Computed values

At the DFT (PBEsol) level, tetragonal MgHgS2 (P-4m2, No. 115) (ε_[001] = -1%, uniaxial) shows a polycrystalline longitudinal sound velocity of 3.995 km/s, a transverse elastic wave velocity in the polycrystal of 1.804 km/s and a θD from elastic constants of 210.4 K.
At the PET-OMAD-S (machine-learned potential) level, SnSi7 (P-43m) shows a polycrystalline longitudinal sound velocity of 6.661 km/s, a transverse elastic wave velocity in the polycrystal of 3.690 km/s and a θD from elastic constants of 439.7 K.
At the DFT (PBEsol) level, gallium(III) antimonide (GaSb) (P = 0.5 GPa) shows a polycrystalline longitudinal sound velocity of 4.126 km/s, a transverse elastic wave velocity in the polycrystal of 2.358 km/s and a θD from elastic constants of 256.4 K. Experiment gives GaSb (F-43m) at ambient pressure a longitudinal speed of sound of 4.3 km/s, a transverse speed of sound of 2.52 km/s and a Debye temperature of 265 K (bulk value).
According to DFT (PBEsol), tetragonal AlBP2 (P-4m2, No. 115) (ε_[100] = -2%, uniaxial) has a polycrystalline longitudinal sound velocity of 9.097 km/s, a transverse elastic wave velocity in the polycrystal of 5.298 km/s and a θD from elastic constants of 702.3 K.
According to PET-OMAD-S (machine-learned potential), CsCl-type MgHg has a polycrystalline longitudinal sound velocity of 2.803 km/s, a transverse elastic wave velocity in the polycrystal of 1.277 km/s and a θD from elastic constants of 157.2 K.
According to PET-OMAD-S (machine-learned potential), B2 AuLu (Pm-3m, No. 221) has a polycrystalline longitudinal sound velocity of 3.125 km/s, a transverse elastic wave velocity in the polycrystal of 1.536 km/s and a θD from elastic constants of 185.5 K.
At the PET-OMAD-S (machine-learned potential) level, damiaoite (PtIn2) shows a polycrystalline longitudinal sound velocity of 3.509 km/s, a transverse elastic wave velocity in the polycrystal of 1.565 km/s and a θD from elastic constants of 188.8 K.
At the DFT (PBEsol) level, cubic ZrPtGe (F-43m, No. 216) (-1% (111) biaxial strain) shows a polycrystalline longitudinal sound velocity of 4.950 km/s, a transverse elastic wave velocity in the polycrystal of 2.515 km/s and a θD from elastic constants of 314.8 K.
According to DFT (PBEsol), HfTiN2 (P4/mmm) has a polycrystalline longitudinal sound velocity of 7.269 km/s, a transverse elastic wave velocity in the polycrystal of 4.248 km/s and a θD from elastic constants of 641.6 K.
At the DFT (PBEsol) level, tetragonal CuRh (P4/mmm, No. 123) shows a polycrystalline longitudinal sound velocity of 5.296 km/s, a transverse elastic wave velocity in the polycrystal of 2.439 km/s and a θD from elastic constants of 351.5 K.
At the PET-OMAD-S (machine-learned potential) level, rock-salt silver monobromide shows a polycrystalline longitudinal sound velocity of 3.044 km/s, a transverse elastic wave velocity in the polycrystal of 1.172 km/s and a θD from elastic constants of 139.4 K. As measured, it has a longitudinal speed of sound of 2.9 km/s and a Debye temperature of 144 K (298 K, calorimetric, fitted to room-temperature data).
At the PET-OMAD-S (machine-learned potential) level, HfPtSi (F-43m) shows a polycrystalline longitudinal sound velocity of 4.407 km/s, a transverse elastic wave velocity in the polycrystal of 2.220 km/s and a θD from elastic constants of 280.9 K.
According to PET-OMAD-S (machine-learned potential), palladium (Pd) (P = 6 GPa) has a polycrystalline longitudinal sound velocity of 4.706 km/s, a transverse elastic wave velocity in the polycrystal of 1.802 km/s and a θD from elastic constants of 251.6 K. In experiments on Pd (Fm-3m) at ambient pressure, the longitudinal speed of sound is 4.57 km/s (ultrasonic) and the transverse speed of sound is 1.958 km/s (298 K, quasi-isotropic). In experiments on Pd (fcc, Fm-3m) at ambient pressure, the Debye temperature is 274 K.
At the DFT-LDA level, lithium fluoride (LiF) shows a polycrystalline longitudinal sound velocity of 7.683 km/s, a transverse elastic wave velocity in the polycrystal of 4.652 km/s and a θD from elastic constants of 782.6 K. When it is measured, the longitudinal speed of sound is 7.16 km/s, the transverse speed of sound is 4.31 km/s and the Debye temperature is 730 K (approximate, at or below 40 K).
At the DFT (PBEsol) level, zinc monoselenide (ZnSe) (+2% (111) biaxial strain) shows a polycrystalline longitudinal sound velocity of 4.279 km/s, a transverse elastic wave velocity in the polycrystal of 2.336 km/s and a θD from elastic constants of 273.1 K. Measurements on unstrained ZnSe (F-43m) find a longitudinal speed of sound of 4.27 km/s (298 K), a transverse speed of sound of 2.46 km/s and a Debye temperature of 273 K (from elastic constants, from measured elastic constants).
According to PET-MAD-S 1.6 (machine-learned potential), cubic ScCuSn (F-43m, No. 216) has a polycrystalline longitudinal sound velocity of 4.948 km/s, a transverse elastic wave velocity in the polycrystal of 2.880 km/s and a θD from elastic constants of 351.4 K.